Computed values

ordered Hg0.25Zn0.75S in P3m1 / PBE0@PBE / calculated VBM–CBM gap 2.66 eV
Na2Ti2Sb2O in I4/mmm, +2.4% biaxial strain in the (001) plane / MS2 / calculated VBM–CBM gap 0.00 eV
ordered PdGe0.5Si0.5 in Pmc2_1, +0.75% shear strain between [001] and [010] / GGA-PBEsol / calculated VBM–CBM gap 0.00 eV
LuAP (LuAlO3) in Imma, +4.5% shear strain between [100] and [010] / AM05 / calculated VBM–CBM gap 4.64 eV
AlBNSb in Cm, -2.25% uniaxial strain along [010], other dimensions held / GGA-PBEsol / calculated VBM–CBM gap 0.00 eV
beryllium chloride (BeCl2) in P-3m1 / PBEsol+D3(BJ) / calculated VBM–CBM gap 6.28 eV
ordered In0.5Ga1.5O3 in Cm, -1% uniaxial strain along [100] / vdW-DF2 / calculated VBM–CBM gap 1.03 eV [lab value: In0.5Ga1.5O3 (alloy): band gap 4.55 eV (film)]
zinc aluminate spinel, +2.25% uniaxial strain along [111], other dimensions held / HSE06@PBE / calculated VBM–CBM gap 5.64 eV
GaAlO3 in Cm, +0.8% uniaxial strain along [001] / r²SCAN / calculated VBM–CBM gap 3.88 eV [lab value: GaAlO3 (alloy, R-3c): band gap 6.45 eV (film, XPS energy-loss onset)]
ordered Mg0.5Zn0.5Se in Cm, -1.6% biaxial strain in the (100) plane / r²SCAN / calculated VBM–CBM gap 2.64 eV
W2MoSi6 in C222, -2.4% biaxial strain in the (100) plane / HSE / calculated VBM–CBM gap 0.26 eV
rock-salt ZnO in Fm-3m, -1% biaxial strain in the (110) plane / GW (G₀W₀@PBE) / calculated VBM–CBM gap 1.89 eV [lab value: unstrained ZnO (wurtzite, P63mc): band gap 3.37 eV]
ordered Sc0.5Al0.5N in P4/mmm, +0.8% biaxial strain in the (100) plane / HSE / calculated VBM–CBM gap 1.80 eV
MnGaGe in P4/nmm, -1% biaxial strain in the (100) plane / LDA / calculated VBM–CBM gap 0.00 eV
orthorhombic perovskite YGaO3 / HSE06@PBE / calculated VBM–CBM gap 5.61 eV
SrBF4I in F-43m / HSE / calculated VBM–CBM gap 5.66 eV